First-principles data

Calculations on Ti-site Sb (SbTi) (15-fold site) in Ti₅Si₃ in P6₃/mcm (on 1 of 20 sublattice sites) with TM yield an electronic density of states near the Fermi level (within about 0.4 eV) of 0.769 states/eV per atom.

Calculations on Rh-site Pd (PdRh) (4-fold site) in YRh₆Si₄ in P6̄m2 (on 1 of 18 sublattice sites) with HISS yield an electronic density of states near the Fermi level (within about 0.4 eV) of 0.239 states/eV per atom.

Calculations on Sn-site As (AsSn) in SnTe₃ in P4/mmm (on 1 of 8 sublattice sites) with SOGGA11 yield an electronic density of states near the Fermi level (within about 0.4 eV) of 0.483 states/eV per atom.

Calculations on a neutral Cd-on-Yb antisite in YbCu4Cd in F-43m (24-atom cell) with DFT-r2SCAN (remark: doubtful) yield an electronic density of states near the Fermi level (within about 0.4 eV) of 1.615 states/eV per atom.

Calculations on Se-site As (AsSe) (site 3 of 4) in ordered Hf₀.₇₅Ti₀.₂₅Se₂ in P2/m (with 6.25% arsenic) with rVV10 yield an electronic density of states near the Fermi level (within about 0.4 eV) of 0.245 states/eV per atom.

With DFT-HSE06, we obtain for Fe substituting for Sn in IrSn in P-3m1 (1 in 18) an electronic density of states near the Fermi level (within about 0.4 eV) of 0.330 states/eV per atom, a spin polarization near the Fermi level of -3.31 % and a largest local magnetic moment (spin contribution) of 3.808 μ_B.

With DFT (LDA), we obtain for NbNi4Al in F-43m an electronic density of states near the Fermi level (within about 0.4 eV) of 0.932 states/eV per atom.

With vdW-DF3-opt2, we obtain for Co-site Pb (PbCo) in Co₃Si in P6₃/mmc (on 1 of 18 sublattice sites) an electronic density of states near the Fermi level (within about 0.4 eV) of 1.258 states/eV per atom.

Calculations on Zr3In2Ga in P4/mmm with HISS yield an electronic density of states near the Fermi level (within about 0.4 eV) of 0.482 states/eV per atom.

Calculations on Sc₄Pt₂CuZn in C2/m with DFT-HSE06 yield an electronic density of states near the Fermi level (within about 0.4 eV) of 0.468 states/eV per atom.

With DFT-r2SCAN, we obtain for Co2FeAl in Fm-3m an electronic density of states near the Fermi level (within about 0.4 eV) of 0.347 states/eV per atom, a spin polarization near the Fermi level of 5.27 % and a largest local magnetic moment (spin contribution) of 2.905 μ_B. When CoFe0.5Al0.5 (Pm-3m) is measured, the ordered moment is 2.68 μB (film, 10 nm, for Fe, 300 K, XMCD sum rules).

With DFT-PBEsol, we obtain for V12MoWMn2 in I4/mmm an electronic density of states near the Fermi level (within about 0.4 eV) of 1.186 states/eV per atom, a G_Hill of 45.41 GPa, a modulus of elasticity (Hill average) of 127.6 GPa, an ω_max(Γ) of the simulation cell of 317.0 cm-1, a formation energy referenced to the P4/mmm phases of V₆MoMn and V₆WMn of -0.250 meV per atom and a ν (Hill average) of 0.405.

Calculations on NbTe₅ in Cmcm with TM yield an electronic density of states near the Fermi level (within about 0.4 eV) of 0.457 states/eV per atom.

Calculations on ordered WGe₀.₅Si₁.₅ in P2₁/m with DFT-r2SCAN yield an electronic density of states near the Fermi level (within about 0.4 eV) of 0.121 states/eV per atom.

With DFT-PBEsol, we obtain for a neutral Al vacancy defect (VAl) in Rh₃CuAl₂ in P4/mmm (24-atom simulation cell) an electronic density of states near the Fermi level (within about 0.4 eV) of 0.794 states/eV per atom.

Calculations on Pd-site Ag (AgPd) in LaPd in Pnma (on 1 of 16 sublattice sites) with DFT-r2SCAN yield an electronic density of states near the Fermi level (within about 0.4 eV) of 0.730 states/eV per atom.

With r2SCAN+rVV10, we obtain for Fe-site Pb (PbFe) in FeSn₂ in Fmmm (on 1 of 12 sublattice sites) an electronic density of states near the Fermi level (within about 0.4 eV) of 0.493 states/eV per atom, a spin polarization near the Fermi level of -2.55 %, a total spin moment per cell of 2.406 μ_B and a largest local magnetic moment (spin contribution) of 2.751 μ_B.

With DFT (LDA), we obtain for a neutral C interstitial in ZrCuAl2 in P4/mmm (32-atom cell) an electronic density of states near the Fermi level (within about 0.4 eV) of 0.361 states/eV per atom.

With DFT-PBEsol, we obtain for Ge substituting for Si in TaMn2Si in Fm-3m (1 in 8) an electronic density of states near the Fermi level (within about 0.4 eV) of 0.849 states/eV per atom, a spin polarization near the Fermi level of -42.31 %, a total spin moment per cell of 7.405 μ_B and a largest local magnetic moment (spin contribution) of 0.547 μ_B.

With r2SCAN+rVV10, we obtain for Pd-site Cu (CuPd) (next to 1 Te) in Pd₁₃Te₃ in Fd3̄m (on 1 of 26 sublattice sites) an electronic density of states near the Fermi level (within about 0.4 eV) of 0.560 states/eV per atom.

Calculations on In substituting for Pd (5-fold site) in Y2Pd3PtGe4 in C222 (1 in 9) with DFT-r2SCAN yield an electronic density of states near the Fermi level (within about 0.4 eV) of 0.454 states/eV per atom.

With DFT (LDA), we obtain for S-site C (CS) in 2H-TaS₂ in P6₃/mmc (on 1 of 16 sublattice sites) an electronic density of states near the Fermi level (within about 0.4 eV) of 0.467 states/eV per atom.

With DFT-PBEsol, we obtain for Cu-site Pd (PdCu) in DyCu₄Al₈ in C2/m (on 1 of 8 sublattice sites) an electronic density of states near the Fermi level (within about 0.4 eV) of 0.573 states/eV per atom, a spin polarization near the Fermi level of -57.08 %, a total spin moment per cell of 9.093 μ_B and a largest local magnetic moment (spin contribution) of 4.571 μ_B.

Calculations on Zn-site Ag (AgZn) in CaScZn₄ in F4̄3m (on 1 of 16 sublattice sites) with DFT (LDA) yield an electronic density of states near the Fermi level (within about 0.4 eV) of 0.605 states/eV per atom.